Formula & Space group & measured & Method & Result \\
\hline
vacancy-ordered double perovskite Cs2PtBr6 & Fm-3m & optical gap 1.88 eV (powder) & HSE06 & theoretical minimum direct energy gap 2.22 eV \\
CaRu2P2 & I4/mmm & - & PBEsol & theoretical band gap E_g 0.00 eV \\
Li4Se3S & Pmn21 & - & HSE06 & theoretical minimum direct energy gap 2.68 eV \\
orthorhombic CsTlI4 & Cmcm, No. 63 & - & PBE & theoretical band gap E_g 1.62 eV \\
orthorhombic Rb2NbClF6 & Fmm2, No. 42 & - & r2SCAN+rVV10 & enthalpy of formation -3.16 eV per atom \\
chalcopyrite CuAlSe2 & - & band gap 2.65 eV & an optimally tuned hybrid with spin-orbit coupling & theoretical band gap E_g 2.56 eV \\
Li2ZnB2 & P-6m2 & - & PBE & magnetic moment 0.00 μ_B/atom \\
tetragonal CaLaMnO4 & I4mm, No. 107 & - & r2SCAN+U & enthalpy of formation -3.03 eV per atom \\